{"formula": "lanthanum bismuth scandium oxide LaBiSc2O6", "sg": "#123", "xc": "GGA-PBEsol", "atomic volume [Å^3/atom]": 13.1}
{"formula": "tantalum carbide", "sg": "#189", "observed": "TaC (Fm-3m): volume = 11.04 Å³/atom (diffraction)", "xc": "r2SCAN+SOC", "atomic volume [Å^3/atom]": 12.1}
{"formula": "NiPt", "sg": "Pm-3m", "xc": "PET-OMat-S (machine-learned potential)", "atomic volume [Å^3/atom]": 13.3}
{"formula": "copper indium gallium oxide Cu2InGaO4", "sg": "#10", "case": "uniaxially strained by -1% along [100]", "xc": "LDA", "atomic volume [Å^3/atom]": 11.9}
{"formula": "AlBN2", "sg": "#187", "xc": "rev-vdW-DF2", "atomic volume [Å^3/atom]": 13.3}
{"formula": "Ti2CN", "sg": "R-3m", "xc": "GGA-PBEsol", "atomic volume [Å^3/atom]": 9.6}
{"formula": "magnesium lanthanum yttrium oxide MgLaYO4", "sg": "#107", "case": "external pressure of 4 GPa", "xc": "GGA-PBEsol", "atomic volume [Å^3/atom]": 12.3}
{"formula": "Hg3PO4Br", "sg": "#198", "xc": "GGA-PBEsol", "atomic volume [Å^3/atom]": 16.5}